Simulation summary

We ran r²SCAN on SrCa3Au (space group Pm-3m, no. 221) and found that its calculated band gap is 0.00 eV. When Rb3Ho2BiS6 (space group C2/m) is calculated with HSE (remark: 4f levels left out), the calculated band gap is 3.51 eV. When C12H18N4 (space group P21/c, no. 14) is calculated with HSE, the calculated band gap is 4.05 eV. When C3H4N4Na2O7 (space group C2/c, no. 15) is calculated with HSE, the calculated band gap is 2.81 eV. We ran HSE on PbPtCrO6 (space group P-31c) and found that its calculated band gap is 1.38 eV. When Na3CePu2S6 (space group C2/m, no. 12) is calculated with HSE, the calculated band gap is 2.08 eV. When Tl3Ho2ScS6 (space group C2/m, no. 12) is calculated with r2SCAN+rVV10 (remark: 4f levels left out), the calculated band gap is 1.43 eV. When OsSbS (P21/c) is measured, the band gap is 1.2 eV (powder, 300 K, handbook value). When OsSbS (space group P21/c, no. 14) is calculated with GW (G0W0@r2SCAN), the calculated band gap is 1.60 eV.